ZrSiGe<sub>2</sub> (P3m1, No. 156) by DFT (PBE) => average DOS within approximately ±0.2 eV of the Fermi level 0.551 states/eV per atom
Ge2SSe (P21/m), +2.4% biaxial strain in the (001) plane by r2SCAN meta-GGA => computed band gap 1.31 eV [measured: unstrained Ge2SSe (alloy, Pnma): band gap = 1.28 eV (optical absorption)]
GeSiP<sub>2</sub> (P3m1, No. 156), under 1 GPa pressure by DFT-LDA (remark: doubtful) => electron band mass 0.44 m0
Pb4SnSe4Te (R3m), -0.75% biaxial strain in the (0001) plane by rev-vdW-DF2 => atomic volume 29.7 Å³/atom
Bi<sub>8</sub>Se<sub>9</sub> (R-3m, No. 166) by r²SCAN+D3(BJ) => volumetric mass density 7.818 g/cm³, mean nearest-neighbor separation 2.914 Å, lattice parameter a 4.189 Å, c-axis lattice parameter 99.91 Å, mean distance between the Se site and its first-shell neighbors 2.970 Å [measured: a = 4.222, c = 97.1 Å (powder X-ray diffraction)]
La2ScAlO6 (R-3), +1% uniaxial strain along [1-100], other dimensions held by PET-OMat-S (machine-learned potential) => energy difference ΔE with respect to the unstrained lattice 1.069 meV/atom, uniaxial normal stress (compression negative) 2.974 GPa
CdSn<sub>3</sub>O<sub>4</sub> (P4mm, No. 99) by r²SCAN+rVV10 => harmonic mean of the directional hole effective masses 0.856 m0
Mg<sub>5</sub>HgSe<sub>2</sub>Te<sub>4</sub> (P3m1, No. 156) by DFT (PBE) => bulk modulus 37 GPa
GaCu<sub>2</sub> (I4/mmm, No. 139) by DFT (PBEsol) => ΔE<sub>f</sub> -0.09 eV atom⁻¹
Al8P7As (R3m), -1.5% biaxial strain in the (0001) plane by DFT (PBE) => lattice parameter a 3.854 Å, c-axis lattice parameter 77.28 Å, volumetric mass density 2.544 g/cm³, mean nearest-neighbor separation 2.372 Å, d<sub>min</sub>(As–first shell) 2.411 Å, longest As bond length in the first coordination shell 2.469 Å
theta-Al2O3 (C2/m), +3.38% shear strain between [001] and [010] by MACE-MPA-0 (machine-learned potential) => lowest zone-center optical phonon frequency (negative if imaginary) 181.1 cm⁻¹
H<sub>2</sub>SeO<sub>4</sub> (P2<sub>1</sub>2<sub>1</sub>2<sub>1</sub>, No. 19) by rev-vdW-DF2 => atomic volume 11.3 Å³/atom [measured: volume = 11.54 Å³/atom (diffraction)]
GaAlP<sub>2</sub> (P-4m2, No. 115) by DFT-LDA => volumetric mass density 3.307 g/cm³, mean nearest-neighbor separation 2.346 Å, lattice parameter a 3.835 Å, c-axis lattice parameter 5.417 Å, ⟨d<sub>NN</sub>⟩ (P site, 4-fold coordination) 2.348 Å
YTaO4 (C2/m), on the lattice of ScTaO4 by DFT (PBEsol) => mean nearest-neighbor separation 1.925 Å, ⟨d<sub>NN</sub>⟩ (Y site, 6-fold coordination) 2.173 Å
KTaO3 (Pm-3m), -3% biaxial strain in the (001) plane by DFT (PBEsol) => atomic volume 12.0 Å³/atom [measured: unstrained KTaO3 (Pm-3m): volume = 12.69 Å³/atom (298 K, diffraction)]
NiPt (Pm-3m, No. 221) by DFT (PBE) => atomic volume 13.3 Å³/atom
HfTiN (Cmmm, No. 65), uniaxially strained by +1.2% along [010] by DFT (PBE) => atomic volume 14.1 Å³/atom
HfTi3O8 (Immm), +2% uniaxial strain along [010], other dimensions held by GFN1-xTB (tight binding) => energy difference ΔE with respect to the unstrained lattice 2.947 meV/atom, uniaxial normal stress (compression negative) 4.726 GPa
Au<sub>2</sub>NiSn (Fm-3m, No. 225) by r2SCAN meta-GGA => average DOS within approximately ±0.2 eV of the Fermi level 0.540 states/eV per atom, average v<sub>F</sub> 6.522 10⁵ m/s
Ti3Sn (Cmcm) by DFT-LDA => atomic volume 16.9 Å³/atom
Sc<sub>2</sub>VN<sub>3</sub> (P-3m1, No. 164), uniaxially strained by +2.4% along [11-20] by DFT-LDA => atomic volume 10.0 Å³/atom
Ga<sub>2</sub>SeS (P3m1, No. 156), uniaxially strained by +2% along [11-20] by HSE06@PBE => computed band gap 1.55 eV
CaNiGeH (P4/nmm), +1% biaxial strain in the (100) plane by DFT (PBEsol) => atomic volume 15.0 Å³/atom [measured: unstrained CaNiGeH (P4/nmm): volume = 15.56 Å³/atom (diffraction)]
rutile MgF2 (P42/mnm) by GW (G₀W₀@PBE) => computed band gap 11.05 eV [measured: band gap = 12.2 eV]